First-principles data

[AM05] Cs2InSb in P21/m, +1% uniaxial strain along [010] (remark: doubtful): average electron effective mass = 0.62 m_e
[GGA-PBEsol] SrWF6 in R-3m: heat of formation = -2.82 eV/atom
[HSE] bismuth manganite in C2/c, alternating spin-up and spin-down (100) planes: theoretical E_g = 1.85 eV; vs lab value: BiMnO3 (monoclinic distorted perovskite, C2/c): band gap 0.9 eV (powder, soft X-ray emission and absorption)
[HSE] CuBSSe in Cc, at 16 GPa: theoretical minimum vertical band gap = 2.006 eV, m_h* (harmonic average over directions) = 0.344 m_e
[GGA-PBEsol] indium germanate in C2/m, external pressure of 9 GPa: theoretical minimum vertical band gap = 2.414 eV; vs lab value: In2Ge2O7 (C2/m) at ambient pressure: band gap 4.43 eV
[r²SCAN] Pb2Sn2SeS3 in Cmmm, +1% [001] uniaxial strain: longest Se–X distance (X = first-shell neighbor) = 3.019 angstrom, average strain perpendicular to the loading direction = -0.310 %
[GGA-PBEsol] Rh3AgCu2Al2 in Pmmm, -0.8% [010] uniaxial strain: density of states N(E) averaged over approximately E_F ± 0.2 eV = 0.360 states/eV per atom, strain-induced change in total energy = 0.591 meV per atom, tension-positive uniaxial stress = -1.837 GPa
[r²SCAN] Cs3FeO4 in I4/mmm (remark: doubtful): average electron effective mass = 2.88 m_e
[HSE] URh2Si2 in Fmmm, ε_biax = +2.25% in the (110) plane: magnetic moment = 0.00 Bohr magnetons per atom
[r2SCAN+D4] Al6Se5S in P3m1, external pressure of 2 GPa: theoretical minimum vertical band gap = 2.708 eV
[r²SCAN] Fe2Ni5Pd5 in Pmmm, Pmmm ordering, 67% unlike pairs: a-axis lattice constant = 3.604 angstrom, b-axis lattice constant = 3.787 angstrom, lattice constant c = 11.22 angstrom, mass density = 10.16 g/cm^3, average nearest-neighbor distance = 2.566 angstrom
[GGA-PBEsol] chalcopyrite copper aluminum ditelluride, uniaxial ε_[100] = +1.6%, ε_⊥ = 0: average electron effective mass = 0.10 m_e
[SG4] YbPd3B2 in P6/mmm: V/N = 13.3 Å³ per atom
[HSE] BaHfSb2O8 in C2/m, at the lattice parameters of BaHfAs2O8: theoretical E_g = 4.31 eV
[OFR2] RbYbSe2 in R-3m, ε_biax = +0.5% in the (0001) plane: V/N = 28.8 Å³ per atom
[r²SCAN] CoAg7 in Fm-3m, at the lattice parameters of CoPd7 (remark: doubtful): bulk elastic modulus = 215 GPa
[SCAN+rVV10] CaMnCl6 in R-3: theoretical E_g = 1.66 eV
[HSE] Zn3GeS2Se2 in Cmmm (remark: doubtful: it includes the strain energy of another functional's geometry): heat of formation = -0.44 eV/atom
[rVV10] C16H14IN3S2 in P1 (remark: doubtful: the cell isn't fully relaxed): theoretical minimum vertical band gap = 2.744 eV
[r²SCAN] Mg2Ni2Al in Immm: V/N = 15.1 Å³ per atom
[HSE] Ag2TiTe3 in Cmc21: theoretical E_g = 0.73 eV
[rVV10] C8H4Cl2N2 in C2/c, external pressure of 4 GPa: average electron effective mass = 2.58 m_e
[HSE] wurtzite zinc oxide: V/N = 12.0 Å³ per atom; vs lab value: volume 11.90 Å³/atom (293 K, diffraction)
[GGA-PBEsol] MgNbFeAl in F-43m, at the lattice parameters of MgNbRuAl: average electron effective mass = 0.38 m_e